A 2D sheet of 2H-tungsten telluride (4-layer-thick film) was studied in rev-vdW-DF2, where its ionization energy equals 4.9 eV. The (100) surface of ZnSnO3 (zinc metastannate) (C2/m) (t_film = 19.0 Å) was studied in HSE06@PBE, where its calculated minimum direct band gap equals 2.266 eV. In the lab, bulk ZnSnO3 (R-3) shows a band gap of 3.7 eV (powder, optical absorption). Neutral antisite Hf on the Bi sublattice in HfPdBi (I4mm) (27-atom cell, μi = μi(pure element)) was studied in r²SCAN, where its E_form equals -0.7 eV. Within GGA-PBE, the (11-20) surface of ferroelectric LiTaO3 (R3c) (10.3 Å film) is found to have a calculated minimum direct band gap of 3.494 eV. When bulk LiTaO3 (R3c) is measured, the smallest direct gap is 4.9 eV (298 K). Within GGA-PBE, the (11-20) surface of NiSi2 (nickel disilicide) (P-3m1) (t_film = 4.3 Å) (remark: doubtful: it includes the strain energy of another functional's geometry) is found to have a γ_surf of 1.2 J m-2. Within GGA-PBE, the (110) surface of 3C-SiC (F-43m) (9.2 Å film, hydrogen-capped) is found to have a calculated minimum direct band gap of 2.250 eV. In experiments on bulk SiC (3C, F-43m), the smallest direct gap is 6.0 eV (298 K). The (100) surface of KIn4 (I4/mmm) (t_film = 4.9 Å) was studied in GGA-PBE, where its work function Φ equals 3.4 eV. Within LDA, a neutral Si monovacancy (site 2 of 2) in kyanite (Al2SiO5) (32 atoms per supercell) is found to have a net spin magnetic moment per cell of 4 μB and a max. atomic spin moment ms of 0.547 μB. A 2D sheet of InGaSeTe was studied in PBE+D3(BJ) (remark: doubtful), where its ionization energy equals 4.8 eV. Within r²SCAN, V2Fe2BiSb (P-4m2) is found to have a θD from the mean sound velocity of 306.9 K. AlB2-type VB2 (P6/mmm) was studied in r²SCAN, where its unit-cell edge length a equals 2.987 Å and its c equals 3.018 Å. Measurements on VB2 (P6/mmm) find a = 2.998, c = 3.056 Å (295 K, diffraction). A neutral In monovacancy (4-fold site) in a sheet of ZnIn2S4 (ZIS) (28-atom cell, μi = μi(pure element)) was studied in PET-OMat-S (machine-learned potential), where its E_form equals 3.2 eV.